DFT results

GaCo2Fe [Fm-3m], -0.8% biaxial strain in the (001) plane by r2SCAN → density of states within about 0.2 eV of the Fermi level 0.373 states/eV per atom, mean Fermi velocity 5.107 10⁵ m/s, spin polarisation near the Fermi level -1.77 %, largest spin moment on one atom 2.908 μB, energy relative to the unstrained cell 1.271 meV/atom, mean in-plane stress, positive in tension -2.048 GPa
IrCr5 [P4/mmm] by PET-OMat-S (machine-learned potential) → shear modulus (Hill average) 102.0 GPa, Young's modulus (Hill average) 264.0 GPa, elastic constant C11 371.1 GPa, elastic constant C12 106.1 GPa, elastic constant C13 158.7 GPa, elastic constant C33 329.9 GPa
C10H18Br2N4S2Sn [P-1], +2.4% uniaxial strain along [010] by rVV10 (remark: doubtful: the cells may differ in a second way, such as a distortion that only some of them made, so their differences needn't come from the stated change) → volume 11.4 Å³/atom; vs measured: unstrained C10H18Br2N4S2Sn (P-1): volume 11.75 Å³/atom (293 K, diffraction)
CoIr2Sc [P4/mmm] by HSE06 → calculated band gap 0.00 eV